Simulation summary

Crystal & Space group & Case & Method & Remark & Computed band-gap energy [eV] & measured \\
\hline
Ni₂CuAl(100) slab & I4/mmm & film 7.4 angstroms in thickness & r2SCAN+rVV10 & - & 0.00 & - \\
Y₃Cu₂(100) slab & Cmmm & film 4.4 angstroms in thickness & GGA-PBEsol & - & 0.00 & - \\
In₃PAs₂ & P3̄m1 & - & optB86b-vdW & - & 0.00 & In3PAs2 (alloy, F-43m): band gap = 0.7 eV (0 K, transmission edge and photoluminescence) \\
MgSbSe2I & C2/m & - & GW (G0W0@PBEsol) & - & 1.98 & - \\
La₂FeSnO₆(112̄0) slab & R3̄ & film 5.8 angstroms in thickness & HSE06 hybrid DFT & not the ground state & 1.14 & - \\
AuSbS₂(100) slab & P1̄ & film 10.7 angstroms in thickness & HSE12 & - & 2.42 & - \\
RuPtP & - & (110) thin film, thickness of about 8 Å, with substitution of the outermost Pt by Au & DFT-LDA & - & 0.00 & - \\
LaCoC & P21/c & (010) surface, 9.4 Å film & HSE12s+SOC & - & 0.00 & - \\
CsKNa2Te2 & P-3m1 & (11-20) surface, 10.7 Å film & sX-LDA & - & 2.00 & - \\
SrMgAg & - & (100) thin film, ~8 Å thick, indexed on the ordered crystal's axes, outermost Ag replaced by Au & r2SCAN meta-GGA & - & 0.00 & - \\
NbNiAl2 & I-4m2 & - & HSE12s & - & 0.00 & - \\
LiCrBr₄ & P2/m & atomically thin sheet, 1-layer & HSE06 hybrid DFT & - & 2.32 & - \\
CsPo(112̄0) slab & P6₃/mmc & film 9.3 angstroms in thickness & HSE06 hybrid DFT & - & 0.00 & - \\
Ni₂As(111) slab & Fm3̄m & film 15.6 angstroms in thickness & DFT-LDA & - & 0.00 & - \\
AgCd₂GaS₄(100) slab & I4̄2m & film 5.7 angstroms in thickness & HSE06 hybrid DFT & - & 2.48 & bulk AgCd2GaS4 (Pmn21): band gap = 2.15 eV (300 K) \\
MgLaZn2In & I-4m2 & (100) surface, 4.4 Å film & r2SCAN+D4+SOC & - & 0.00 & - \\